{"formula": "MnCoGe", "sg": "P-62m", "experiment": "MnCoGe (hexagonal Ni2In-type, P63/mmc): ordered moment 2.4 μB (for Mn, NMR)", "xc": "r2SCAN", "remark": "doubtful: it relaxed to a cell whose proportions differ from the given one's by over 8%", "elastic tensor component C13 [GPa]": 120.1, "elastic tensor component C33 [GPa]": 151.6, "elastic tensor component C44 [GPa]": 80.01, "highest spin moment of any atom [μB]": 3.647, "isotropic Poisson ratio (VRH)": 0.319, "aggregate compressional wave velocity VP [km/s]": 5.248}
{"formula": "Fe5Pt4Pd", "sg": "P4/mmm", "xc": "PBEsol", "elastic tensor component C13 [GPa]": 170.2, "elastic tensor component C33 [GPa]": 336.3, "elastic tensor component C44 [GPa]": 130.5, "highest spin moment of any atom [μB]": 2.935, "isotropic Poisson ratio (VRH)": 0.294, "aggregate compressional wave velocity VP [km/s]": 5.059}
{"formula": "In2PbF4", "sg": "I4/mmm", "xc": "rVV10", "elastic tensor component C13 [GPa]": 18.38, "elastic tensor component C33 [GPa]": 31.80, "elastic tensor component C44 [GPa]": 17.26, "isotropic Poisson ratio (VRH)": 0.279}
{"formula": "CaCu2Al", "sg": "R-3m", "xc": "PBEsol", "elastic tensor component C13 [GPa]": 20.04, "elastic tensor component C33 [GPa]": 80.22, "elastic tensor component C44 [GPa]": 18.37, "isotropic Poisson ratio (VRH)": 0.262, "aggregate compressional wave velocity VP [km/s]": 5.002, "S-wave velocity of the polycrystalline material [km/s]": 2.843}
{"formula": "Zr2AsN", "sg": "P4/mmm", "xc": "PBEsol", "elastic tensor component C13 [GPa]": 57.27, "elastic tensor component C33 [GPa]": 388.1, "elastic tensor component C44 [GPa]": 55.37, "isotropic Poisson ratio (VRH)": 0.270, "aggregate compressional wave velocity VP [km/s]": 6.387, "S-wave velocity of the polycrystalline material [km/s]": 3.583}
{"formula": "Mg5S4Se", "sg": "I4/mmm", "xc": "SG4", "elastic tensor component C13 [GPa]": 38.78, "elastic tensor component C33 [GPa]": 152.7, "elastic tensor component C44 [GPa]": 50.84, "isotropic Poisson ratio (VRH)": 0.218, "aggregate compressional wave velocity VP [km/s]": 6.931, "S-wave velocity of the polycrystalline material [km/s]": 4.161}
{"formula": "BaMgAuAg", "sg": "R3m", "xc": "PBEsol", "elastic tensor component C13 [GPa]": 22.66, "elastic tensor component C33 [GPa]": 56.63, "elastic tensor component C44 [GPa]": 15.63, "isotropic Poisson ratio (VRH)": 0.295, "aggregate compressional wave velocity VP [km/s]": 3.068, "S-wave velocity of the polycrystalline material [km/s]": 1.654}
{"formula": "BaPtAl2", "sg": "R3m", "xc": "PBEsol", "elastic tensor component C13 [GPa]": 29.81, "elastic tensor component C33 [GPa]": 79.30, "elastic tensor component C44 [GPa]": 15.02, "isotropic Poisson ratio (VRH)": 0.302, "aggregate compressional wave velocity VP [km/s]": 3.936, "S-wave velocity of the polycrystalline material [km/s]": 2.097}
{"formula": "WIr2In", "sg": "P4/mmm", "xc": "PBEsol", "elastic tensor component C13 [GPa]": 173.6, "elastic tensor component C33 [GPa]": 372.0, "elastic tensor component C44 [GPa]": 102.8, "isotropic Poisson ratio (VRH)": 0.301, "aggregate compressional wave velocity VP [km/s]": 4.752, "S-wave velocity of the polycrystalline material [km/s]": 2.535}
{"formula": "Co5Pd", "sg": "P-3m1", "xc": "PBEsol", "elastic tensor component C13 [GPa]": 130.7, "elastic tensor component C33 [GPa]": 423.9, "elastic tensor component C44 [GPa]": 90.77, "highest spin moment of any atom [μB]": 1.777, "isotropic Poisson ratio (VRH)": 0.299, "aggregate compressional wave velocity VP [km/s]": 6.152}
{"formula": "TiTaMo2", "sg": "P4mm", "xc": "PBEsol", "elastic tensor component C13 [GPa]": 141.7, "elastic tensor component C33 [GPa]": 288.3, "elastic tensor component C44 [GPa]": 70.00, "isotropic Poisson ratio (VRH)": 0.328, "aggregate compressional wave velocity VP [km/s]": 5.335, "S-wave velocity of the polycrystalline material [km/s]": 2.697}
{"formula": "CrFe3Ir4", "sg": "I4/mmm", "xc": "PBEsol", "remark": "doubtful", "elastic tensor component C13 [GPa]": 166.4, "elastic tensor component C33 [GPa]": 415.5, "elastic tensor component C44 [GPa]": 207.2, "highest spin moment of any atom [μB]": 2.156, "isotropic Poisson ratio (VRH)": 0.220, "aggregate compressional wave velocity VP [km/s]": 5.418}
{"formula": "TaNbCN", "sg": "P3m1", "xc": "PBEsol", "elastic tensor component C13 [GPa]": 129.3, "elastic tensor component C33 [GPa]": 830.2, "elastic tensor component C44 [GPa]": 160.2, "isotropic Poisson ratio (VRH)": 0.248, "aggregate compressional wave velocity VP [km/s]": 7.152, "S-wave velocity of the polycrystalline material [km/s]": 4.138}
{"formula": "Zr2MnCu", "sg": "P4/mmm", "xc": "PBEsol", "elastic tensor component C13 [GPa]": 117.1, "elastic tensor component C33 [GPa]": 177.6, "elastic tensor component C44 [GPa]": 24.59, "isotropic Poisson ratio (VRH)": 0.391, "aggregate compressional wave velocity VP [km/s]": 4.963, "S-wave velocity of the polycrystalline material [km/s]": 2.096}
{"formula": "BaCa2Mg", "sg": "P4/mmm", "xc": "PBEsol", "elastic tensor component C13 [GPa]": 14.36, "elastic tensor component C33 [GPa]": 25.28, "elastic tensor component C44 [GPa]": 13.61, "isotropic Poisson ratio (VRH)": 0.249, "aggregate compressional wave velocity VP [km/s]": 3.397, "S-wave velocity of the polycrystalline material [km/s]": 1.962}
{"formula": "LiBaBi", "sg": "P63/mmc", "xc": "vdW-DF-cx", "elastic tensor component C13 [GPa]": 17.73, "elastic tensor component C33 [GPa]": 37.17, "elastic tensor component C44 [GPa]": 26.04, "isotropic Poisson ratio (VRH)": 0.181, "aggregate compressional wave velocity VP [km/s]": 3.178, "S-wave velocity of the polycrystalline material [km/s]": 1.983}
{"formula": "CoPt2Cu2", "sg": "R-3m", "xc": "PBEsol", "elastic tensor component C13 [GPa]": 139.2, "elastic tensor component C33 [GPa]": 357.8, "elastic tensor component C44 [GPa]": 75.84, "highest spin moment of any atom [μB]": 1.879, "isotropic Poisson ratio (VRH)": 0.313, "aggregate compressional wave velocity VP [km/s]": 4.862}
{"formula": "Al2WO6", "sg": "P-31m", "xc": "PBEsol", "elastic tensor component C13 [GPa]": 169.5, "elastic tensor component C33 [GPa]": 429.9, "elastic tensor component C44 [GPa]": 219.1, "isotropic Poisson ratio (VRH)": 0.226, "aggregate compressional wave velocity VP [km/s]": 8.607, "S-wave velocity of the polycrystalline material [km/s]": 5.119}
{"formula": "NiAgBi2", "sg": "P-3m1", "xc": "PBEsol", "elastic tensor component C13 [GPa]": 63.17, "elastic tensor component C33 [GPa]": 114.6, "elastic tensor component C44 [GPa]": 36.46, "isotropic Poisson ratio (VRH)": 0.350, "aggregate compressional wave velocity VP [km/s]": 3.302, "S-wave velocity of the polycrystalline material [km/s]": 1.587}
{"formula": "Hf2TiNi", "sg": "P4/mmm", "xc": "PBEsol", "elastic tensor component C13 [GPa]": 114.2, "elastic tensor component C33 [GPa]": 153.2, "elastic tensor component C44 [GPa]": 71.53, "isotropic Poisson ratio (VRH)": 0.325, "aggregate compressional wave velocity VP [km/s]": 4.268, "S-wave velocity of the polycrystalline material [km/s]": 2.174}
{"formula": "TaAu2Cu", "sg": "P4mm", "xc": "PBEsol", "elastic tensor component C13 [GPa]": 167.6, "elastic tensor component C33 [GPa]": 215.2, "elastic tensor component C44 [GPa]": 72.80, "isotropic Poisson ratio (VRH)": 0.383, "aggregate compressional wave velocity VP [km/s]": 3.850, "S-wave velocity of the polycrystalline material [km/s]": 1.679}
{"formula": "Au2PdSn", "sg": "I-4m2", "xc": "PBEsol", "elastic tensor component C13 [GPa]": 135.5, "elastic tensor component C33 [GPa]": 166.0, "elastic tensor component C44 [GPa]": 23.78, "isotropic Poisson ratio (VRH)": 0.437, "aggregate compressional wave velocity VP [km/s]": 3.399, "S-wave velocity of the polycrystalline material [km/s]": 1.136}
{"formula": "Co3Al2Si", "sg": "P4/mmm", "xc": "PBEsol", "elastic tensor component C13 [GPa]": 158.2, "elastic tensor component C33 [GPa]": 279.8, "elastic tensor component C44 [GPa]": 143.8, "highest spin moment of any atom [μB]": 0.493, "isotropic Poisson ratio (VRH)": 0.278, "aggregate compressional wave velocity VP [km/s]": 7.285}
{"formula": "InCrO2", "sg": "R-3m", "xc": "PBEsol", "elastic tensor component C13 [GPa]": 64.76, "elastic tensor component C33 [GPa]": 252.0, "elastic tensor component C44 [GPa]": 35.35, "highest spin moment of any atom [μB]": 2.468, "isotropic Poisson ratio (VRH)": 0.312, "aggregate compressional wave velocity VP [km/s]": 5.694}
{"formula": "Ag2ZnIn", "sg": "I4/mmm", "xc": "PBEsol", "elastic tensor component C13 [GPa]": 84.13, "elastic tensor component C33 [GPa]": 110.3, "elastic tensor component C44 [GPa]": 24.24, "isotropic Poisson ratio (VRH)": 0.407, "aggregate compressional wave velocity VP [km/s]": 3.530, "S-wave velocity of the polycrystalline material [km/s]": 1.400}
{"formula": "Ga3Al5Sb8", "sg": "R3m", "xc": "PBEsol", "elastic tensor component C13 [GPa]": 27.73, "elastic tensor component C33 [GPa]": 103.9, "elastic tensor component C44 [GPa]": 26.40, "isotropic Poisson ratio (VRH)": 0.263, "hardness (Vickers, empirical estimate) [GPa]": 4.507}
{"formula": "Cs2K2HgSb2", "sg": "R-3m", "xc": "PBEsol", "elastic tensor component C13 [GPa]": 7.04, "elastic tensor component C33 [GPa]": 30.88, "elastic tensor component C44 [GPa]": 1.89, "isotropic Poisson ratio (VRH)": 0.341, "aggregate compressional wave velocity VP [km/s]": 2.128, "S-wave velocity of the polycrystalline material [km/s]": 1.046}
{"formula": "KNaGe2As2", "sg": "P3m1", "xc": "PBEsol", "elastic tensor component C13 [GPa]": 18.71, "elastic tensor component C33 [GPa]": 51.80, "elastic tensor component C44 [GPa]": 18.03, "isotropic Poisson ratio (VRH)": 0.238, "aggregate compressional wave velocity VP [km/s]": 4.083, "S-wave velocity of the polycrystalline material [km/s]": 2.393}
{"formula": "In4AlP4As", "sg": "I-4m2", "xc": "r2SCAN", "elastic tensor component C13 [GPa]": 54.30, "elastic tensor component C33 [GPa]": 100.2, "elastic tensor component C44 [GPa]": 46.51, "isotropic Poisson ratio (VRH)": 0.282, "hardness (Vickers, empirical estimate) [GPa]": 5.393, "aggregate compressional wave velocity VP [km/s]": 5.098}
{"formula": "Ba2CuZn", "sg": "R3m", "xc": "PBEsol", "elastic tensor component C13 [GPa]": 7.72, "elastic tensor component C33 [GPa]": 19.02, "elastic tensor component C44 [GPa]": 4.50, "isotropic Poisson ratio (VRH)": 0.320, "aggregate compressional wave velocity VP [km/s]": 2.258, "S-wave velocity of the polycrystalline material [km/s]": 1.162}
{"formula": "PdNi7", "sg": "P4/mmm", "xc": "PBEsol", "elastic tensor component C13 [GPa]": 185.8, "elastic tensor component C33 [GPa]": 291.2, "elastic tensor component C44 [GPa]": 139.8, "highest spin moment of any atom [μB]": 0.692, "isotropic Poisson ratio (VRH)": 0.307}
{"formula": "V2MoAu", "sg": "P4/mmm", "xc": "PBEsol", "elastic tensor component C13 [GPa]": 162.6, "elastic tensor component C33 [GPa]": 295.1, "elastic tensor component C44 [GPa]": 72.03, "isotropic Poisson ratio (VRH)": 0.350, "aggregate compressional wave velocity VP [km/s]": 5.242, "S-wave velocity of the polycrystalline material [km/s]": 2.520}